Q: What does DFT (PBEsol) give for Cd2SnS2Te in P3m1, No. 156?
A: The lowest ω_opt(Γ) (< 0 if imaginary) is 58.25 cm⁻¹.

Task: estimate the DFT-LDA result for L12 NbRu3 (-2.4% biaxial strain in the (111) plane).
Answer: lowest ω_opt(Γ) (< 0 if imaginary) 146.6 cm⁻¹

Q: What does DFT (PBEsol) give for RaSe in Fm-3m, No. 225 (on the lattice of RaTe) (remark: without LO-TO splitting)?
A: The maximum zone-center phonon frequency (no LO-TO splitting) is 54 cm⁻¹.

Q: What does DFT (PBEsol) give for AgBi2PO6 in P2/m, No. 10 (remark: doubtful: the gap is so narrow that the bands may be inverted)?
A: The reciprocal of the direction-averaged inverse hole effective mass is 1.646 m₀.

Task: estimate the MACE-MPA-0 (machine-learned potential) result for Zr2AlN3 in Immm.
Answer: average volume per atom 11.1 Å³ per atom

Task: estimate the r2SCAN meta-GGA result for TiMo2Al2 in P4/mbm, No. 127.
Answer: formation energy per atom -0.28 eV/atom

Task: estimate the r²SCAN+D3(BJ) result for InSnS3 in P-31m.
Answer: average volume per atom 24.6 Å³ per atom

Q: What does r²SCAN+D3(BJ)-ATM give for Li2YScSe2S2 in P2/m?
A: The reciprocal of the direction-averaged inverse hole effective mass is 0.590 m₀ and the highest phonon frequency at q = 0 for the cell used in the calculation is 340.1 cm⁻¹.

Task: estimate the DFT (PBEsol) result for Hf2TiSnC4 in P3m1, No. 156.
Answer: bulk elastic modulus 151 GPa

Q: What does AM05 give for Ru2PtNi in Cmmm, No. 65 (+2.4% biaxial strain in the (100) plane, other dimensions held)?
A: The density of electronic states g(E) within roughly 0.2 eV on either side of the Fermi level is 1.591 states/eV per atom, the ⟨vF⟩ is 3.323 10⁵ m/s, the E_strained − E_unstrained is 29.68 meV per atom and the average in-plane stress (tensile positive) is 14.39 GPa.

Task: estimate the PET-OMAD-S (machine-learned potential) result for Mg4Cu3AgSb4 in P-43m, No. 215.
Answer: aggregate shear-wave velocity VS 2.296 km s⁻¹ and θD from elastic constants 279.8 K

Task: estimate the DFT (PBEsol) result for ScPd2CuGa2 in P-3m1, No. 164.
Answer: single-crystal elastic constant C33 136.5 GPa, single-crystal elastic constant C44 16.86 GPa, Poisson's ratio from the Hill-averaged bulk and shear moduli 0.423, polycrystalline longitudinal sound velocity 4.297 km s⁻¹, aggregate shear-wave velocity VS 1.565 km s⁻¹ and θD from elastic constants 213.7 K

Task: estimate the r2SCAN meta-GGA result for In3NAs2 in P3m1, No. 156.
Answer: average volume per atom 23.9 Å³ per atom

Task: estimate the r2SCAN meta-GGA result for Pd2Ni3Sn2 in R-3m.
Answer: formation energy per atom -0.20 eV/atom

Q: What does r2SCAN meta-GGA give for LiLu2O3H in Immm (remark: without LO-TO splitting)?
A: The maximum zone-center phonon frequency (no LO-TO splitting) is 1746 cm⁻¹.

Task: estimate the vdW-DF result for CsRbZn2P2 in P-3m1, No. 164.
Answer: reciprocal of the direction-averaged inverse hole effective mass 0.163 m₀

Q: What does PET-MAD-S 1.6 (machine-learned potential) give for MgZn2WN4 in I-42m, No. 121?
A: The lowest ω_opt(Γ) (< 0 if imaginary) is 169.7 cm⁻¹.

Q: What does DFT (PBEsol) give for NaIrTe2 in R3m, No. 160?
A: The single-crystal elastic constant C13 is 28.82 GPa, the single-crystal elastic constant C33 is 49.98 GPa, the single-crystal elastic constant C44 is 4.02 GPa and the Poisson's ratio from the Hill-averaged bulk and shear moduli is 0.362.

Q: What does DFT (PBEsol) give for KYSe2 in R3m, No. 160?
A: The formation energy per atom is -1.75 eV/atom.

Q: What does rVV10 give for ordered HfSe1.5Te0.5 in P3m1, No. 156 (-0.75% uniaxial strain along [1-100]) (remark: without LO-TO splitting)?
A: The maximum zone-center phonon frequency (no LO-TO splitting) is 210 cm⁻¹.

Task: estimate the PET-OMat-S (machine-learned potential) result for Nb2TaMo3 in P4mm, No. 99.
Answer: average volume per atom 16.9 Å³ per atom

Task: estimate the DFT (PBEsol) result for Mg3BN3 in P4/mmm (-1.2% uniaxial strain along [001]).
Answer: average volume per atom 10.6 Å³ per atom
In the lab, unstrained Mg3BN3 (P63/mmc) shows a volume of 12.46 Å³/atom (diffraction).

Q: What does HSE06 hybrid DFT give for WCr2O8 in P-3m1, No. 164?
A: The theoretical VBM–CBM gap is 0.00 eV.

Task: estimate the vdW-DF2 result for CoO2 in R-3m, No. 166.
Answer: average volume per atom 10.7 Å³ per atom
As measured, CoO2 (Cm) has a volume of 10.12 Å³/atom (diffraction).

Task: estimate the SevenNet-l3i5 (machine-learned potential) result for AgCuSc2S4 in I-42m.
Answer: bulk elastic modulus 60 GPa

Task: estimate the HSE06 hybrid DFT result for Sr2Au3Ga in Pmm2, No. 25 (remark: without LO-TO splitting).
Answer: maximum zone-center phonon frequency (no LO-TO splitting) 185 cm⁻¹

Q: What does WC give for Rb2MgZnF6 in Fm-3m?
A: The formation energy per atom is -3.06 eV/atom.

Q: What does PET-OMAD-S (machine-learned potential) give for AgPd2Pt5 in Amm2, No. 38?
A: The formation energy per atom is 0.03 eV/atom.

Q: What does DFT (PBEsol) give for La6In2NO in Fm-3m?
A: The bulk elastic modulus is 72 GPa.

Q: What does r²SCAN+D3(BJ)-ATM+SOC give for Zr4S5Se3 in Pm?
A: The average volume per atom is 24.1 Å³ per atom.

Q: What does DFT (PBEsol) give for RhNiMg2 in P4/mmm, No. 123?
A: The single-crystal elastic constant C13 is 89.60 GPa, the single-crystal elastic constant C33 is 163.1 GPa, the single-crystal elastic constant C44 is 83.78 GPa, the Poisson's ratio from the Hill-averaged bulk and shear moduli is 0.273, the polycrystalline longitudinal sound velocity is 5.615 km s⁻¹ and the aggregate shear-wave velocity VS is 3.137 km s⁻¹.

Task: estimate the DFT (PBEsol) result for Ir2Ni2GeSi in P4mm.
Answer: density of electronic states g(E) within roughly 0.2 eV on either side of the Fermi level 0.853 states/eV per atom, VRH shear modulus G 59.70 GPa, E_VRH 165.8 GPa, single-crystal elastic constant C11 298.3 GPa, single-crystal elastic constant C12 220.6 GPa and single-crystal elastic constant C13 204.7 GPa